Calculations on Pb2Sn2HgS5 in Cm (+1.5% biaxial strain in the (001) plane) with HSE06 yield a cell volume per atom of 26.5 Å³ per atom.

Calculations on tetragonal GeSb2S4 in I-4m2, no. 119 with r2SCAN yield a formation enthalpy of -0.16 eV per atom.

With MACE-MPA-0 (machine-learned potential), we obtain for hexagonal Ba5As3 in P63/mcm, no. 193 (biaxial ε_∥ = +3%, (0001) plane) a cell volume per atom of 39.2 Å³ per atom.

With HSE06, we obtain for orthorhombic MnCo3Pd in Imm2, no. 44 (remark: doubtful: the result may owe much to the strain of another method's geometry) a density of states N(E) averaged over approximately E_F ± 0.2 eV of 0.285 states/eV per atom, a spin polarization ratio near the Fermi energy of -30.04 % and a max. atomic spin moment m_s of 3.737 Bohr magnetons.

With HISS, we obtain for monoclinic V4CoSe8 in C2/m, no. 12 a magnetic moment per atom of 0.54 μ_B/atom.

Calculations on trigonal Ca2YS3 in P-3m1, no. 164 with MACE-MPA-0 (machine-learned potential) yield a cell volume per atom of 22.5 Å³ per atom.

Calculations on monoclinic ordered Zr0.5Hf0.5S1.5Se0.5 in Cm, no. 8 with r2SCAN+D3(BJ) yield a reciprocal of the direction-averaged inverse hole effective mass of 0.335 m_e.

With HSE06, we obtain for cubic antiperovskite Sr3SnO a cell volume per atom of 27.4 Å³ per atom.

In experiments on Cu (Fm-3m), the shear modulus is 47 GPa (298 K) and the Poisson's ratio is 0.35 (annealed). In experiments on Cu (phase not stated), the Young's modulus is 117 GPa (75 K). Calculations on Cu in Im-3m with EAM (force field) yield a G_H of 22.97 GPa, a Young's modulus (Voigt–Reuss–Hill average) of 64.87 GPa, a total energy with respect to the face-centered cubic phase of 28.36 meV atom⁻¹ and a Poisson's ratio (Hill) of 0.412.

With r2SCAN+SOC, we obtain for tetragonal ordered Sr2Ir2GaSi0.5Ge0.5 in I4mm, no. 107 a density of states N(E) averaged over approximately E_F ± 0.4 eV of 0.464 states/eV per atom.

Calculations on cubic TiTaFeRh in F-43m, no. 216 with r2SCAN yield an elastic tensor component C12 of 159.0 GPa, an elastic tensor component C44 of 65.98 GPa, a max. atomic spin moment m_s of 1.975 Bohr magnetons, a Poisson's ratio (Hill) of 0.354, a longitudinal wave velocity of the polycrystalline aggregate of 5.149 km/s and a v_t (polycrystal) of 2.448 km/s.

With r2SCAN, we obtain for monoclinic Li2CdTe2 in P21/m, no. 11 (at p = 0.5 GPa) a reciprocal of the direction-averaged inverse hole effective mass of 0.450 m_e.

With PBEsol, we obtain for rhombohedral FrNa2Ag3Sb2 in R-3m, no. 166 a lowest zone-center optical phonon frequency (negative if imaginary) of 46.29 cm-1.

Experimentally, RbUO3Cl (P21/m) has a volume of 20.88 Å³/atom (296 K, diffraction). With r2SCAN+SOC, we obtain for monoclinic RbUO3Cl in P21/m, no. 11 a cell volume per atom of 21.2 Å³ per atom.

Calculations on tetragonal K4WO5 in I4, no. 79 (biaxial ε_∥ = +2%, (110) plane) with Hartree-Fock yield a cell volume per atom of 19.3 Å³ per atom.

With PBEsol, we obtain for tetragonal CdGa2SiAs4 in I-42m, no. 121 (remark: without LO-TO splitting) a highest-frequency Γ mode without LO–TO splitting of 385 cm-1.

Calculations on hexagonal AlB5N5As in P-6m2, no. 187 with rev-vdW-DF2 yield a reflectivity at 589 nm of 18.49 %, a refractive index at 589 nm of 2.446, a k (589 nm) of 0.358, a refractive index at 193 nm of 1.866 and a k (193 nm) of 0.647.

Experiment gives NaSbS2 (C2/c) a band gap of 1.73 eV (monoclinic, powder, 300 K, UV-Vis diffuse reflectance). Calculations on monoclinic NaSbS2 (initial space group P-1) with PBEsol+D3(BJ) yield a computed band gap of 0.83 eV.

With PBEsol, we obtain for FeCo2Ni2 in R3m a computed band gap of 0.00 eV.

With r2SCAN+D3(BJ)-ATM, we obtain for Au5Cu3 in I4mm a cell volume per atom of 15.2 Å³ per atom.

With r2SCAN, we obtain for rhombohedral ordered Cd0.625Hg0.375Se0.75Te0.25 in R3m, no. 160 (uniaxial strain ∥ [1-100]: +1.5%, transverse dimensions constant) a strain energy of 1.460 meV atom⁻¹ and a uniaxial stress (tension positive) of 1.030 GPa.

With GW (G₀W₀@PBE), we obtain for cubic Ba2SnTiO6 in Fm-3m, no. 225 (uniaxial strain ∥ [110]: -4.5%, transverse dimensions constant) a computed band gap of 4.98 eV.

With r2SCAN, we obtain for tetragonal Cs2TaOI5 in I4mm, no. 107 (remark: doubtful) a CBM effective mass of 1.00 m_e.

With PBEsol, we obtain for monoclinic Cd2Pt6Si in C2/m, no. 12 a G_H of 49.16 GPa, a Young's modulus (Voigt–Reuss–Hill average) of 135.7 GPa, a Poisson's ratio (Hill) of 0.380, a longitudinal wave velocity of the polycrystalline aggregate of 4.000 km/s, a v_t (polycrystal) of 1.761 km/s and an elastic Debye temperature θ_D of 232.2 K.